DFT results

GGA-PBEsol run on In2Ga3P5 (No. 160) finished: bulk modulus = 75 GPa
GGA-PBE run on FePtNi2 (No. 47), (110) surface, 8.3 Å film finished: magnetic moment = 1.12 μB per atom
HSE06@PBE run on LaH2F (No. 191) finished: calculated smallest direct gap = 3.305 eV
PET-MAD-S 1.6 (machine-learned potential) run on Cd3Zn2Se4Te (No. 8), (010) surface, 4.3 Å film finished: surface energy = 0.30 J/m²
AM05 run on HfSSe, ultrathin sheet finished: ionization energy = 5.77 eV
GGA-PBEsol run on Si4Ge3C (No. 160), substitutional antimony on the silicon site (Sb_Si) (site 2 of 2), under +3% of biaxial strain in the (111) plane, 1 in 16 finished: lattice constant a = 7.624 Å, lattice constant c = 9.074 Å, mean distance from the doped site to its nearest neighbour = 2.305 Å, change in volume per atom = 1.013 %
HSE06@PBE run on CdSe (Cmc21), neutral Cd interstitial, under -0.8% of biaxial strain in the (11-20) plane, 32-atom cell (remark: doubtful) finished: calculated widest gap near the Fermi level = 0.848 eV; vs experiment: undoped CdSe (phase not stated): band gap 1.7 eV (bulk macrocrystals)
MACE-MPA-0 (machine-learned potential) run on Ag (No. 225), neutral vacancy (V_Ag), 27-atom cell, from the pure elements finished: formation energy = 0.77 eV; vs experiment: Ag (Fm-3m): vacancy formation energy 1.09 eV (single vacancy, bulk and X-ray expansion)
PET-OMat-S (machine-learned potential) run on InAlPSb (No. 160) finished: formation energy = -0.15 eV per atom
GGA-PBEsol run on NbS2, substitutional chlorine on the sulfur site (Cl_S) in a sheet, 1 in 24 finished: lattice constant a = 3.342 Å, height between the outermost atoms = 3.253 Å, mean distance from the doped site to its 3 nearest neighbours = 2.665 Å, change in area per atom = 0.898 %
GGA-PBEsol run on stishovite (SiO2) (No. 136), (110) surface, 8.9 Å film finished: mean distance to the nearest neighbour = 1.743 Å, distance between the film's outermost nuclei = 8.295 Å, shortest distance between two atoms = 1.685 Å
PET-MAD-S 1.6 (machine-learned potential) run on fcc Cu, (311) surface, 14.0 Å film finished: surface energy = 1.86 J/m²; vs experiment: Cu (Fm-3m): mean surface energy 1.67 J/m²
GGA-PBEsol run on In2O3 (No. 60) finished: lattice constant a = 7.977 Å, lattice constant b = 5.528 Å, lattice constant c = 5.615 Å, density = 7.448 g/cm³, mean distance to the nearest neighbour = 2.146 Å, shortest distance between two atoms = 2.140 Å; vs experiment: a = 7.929, b = 5.482, c = 5.59 Å (powder, on the paper's own axes); In2O3 (cubic, Ia-3): density 7.18 g/cm³ (298 K)
vdW-DF run on HfTiO4 (No. 4), neutral oxygen vacancy (V_O) (site 3 of 4), 24-atom cell, from the pure elements (remark: doubtful: it includes the strain energy of another functional's geometry) finished: formation energy = 5.81 eV
r²SCAN+D3(BJ) run on Ta2SSe3 (P3m1), I substituting for Se (site 3 of 3), 1 in 12 (remark: doubtful: the cells may differ in a second way, such as a distortion that only some of them made, so their differences needn't come from the stated change) finished: density of states within about 0.4 eV of the Fermi level = 0.474 states/eV per atom
GGA-PBE run on NaNbO3 (R3c), N substituting for O, 1 in 18 finished: calculated widest gap near the Fermi level = 1.597 eV, calculated gap between filled and empty levels = 0.000 eV; vs experiment: undoped NaNbO3 (Pbcm): band gap 3.26 eV
SevenNet-l3i5 (machine-learned potential) run on LiAg3Pd2H4 (No. 38), (010) surface, 6.9 Å film finished: surface energy = 0.57 J/m²
PET-OMAD-S (machine-learned potential) run on Ge2Se3S (No. 8) (remark: doubtful: it includes the strain energy of another functional's geometry) finished: formation energy = -0.22 eV per atom
GGA-PBEsol run on Co2PBr (No. 187) finished: formation energy = -0.23 eV per atom
MACE-MPA-0 (machine-learned potential) run on Pb4SeS3 (No. 221) finished: highest zone-centre vibration of the computed cell = 100.3 cm⁻¹
GGA-PBE run on Li2CuMoWO8 (P1), neutral Li vacancy (site 2 of 2), 26-atom cell finished: net spin moment of the cell = 0.994 μB, largest spin moment on one atom = 0.564 μB
GGA-PBEsol run on In3GaO6 (R3), Sn substituting for In (site 3 of 3), 1 in 12 finished: substitution energy = 0.52 eV
LDA run on Ni3InBi (No. 187) finished: density of states within about 0.4 eV of the Fermi level = 0.717 states/eV per atom
r²SCAN run on In2SbI (No. 186), ultrathin sheet, 1 layer (remark: doubtful) finished: ionization energy = 4.69 eV
rev-vdW-DF2 run on chalcopyrite MgSiN2, (110) surface, 6.5 Å film finished: electron affinity = 3.21 eV
r²SCAN run on Na2Be2O3 (P21/c), (001) surface, 12.3 Å film finished: electron affinity = 1.19 eV
GGA-PBEsol run on Sc6YGa3N10 (No. 38) finished: density = 5.312 g/cm³, mean distance to the nearest neighbour = 2.155 Å, lattice constant a = 4.486 Å, lattice constant b = 4.488 Å, lattice constant c = 21.98 Å, mean distance from Ga to its 6 nearest neighbours = 2.208 Å
GGA-PBEsol run on 3C-SiC, neutral fluorine interstitial (F_i), 54-atom cell, Si-rich (remark: doubtful: it includes the strain energy of another functional's geometry) finished: formation energy = 2.50 eV
PBE+D3(BJ) run on WMoS4 (No. 8), ultrathin sheet, 1 layer finished: formation energy = -0.90 eV per atom
GGA-PBEsol run on BaSi, film, in (001) orientation,, about 10 Å thick, with Ca for the outermost Ba finished: density of states within about 0.2 eV of the Fermi level = 0.743 states/eV per atom
HSE06@PBE run on Ga2S2Te (No. 109), neutral sulfur vacancy (V_S), 30-atom cell finished: calculated widest gap near the Fermi level = 2.307 eV, calculated gap between filled and empty levels = 2.307 eV
GGA-PBEsol run on Li4H4SeSO10 (No. 1) finished: mean distance from S to its 4 nearest neighbours = 1.486 Å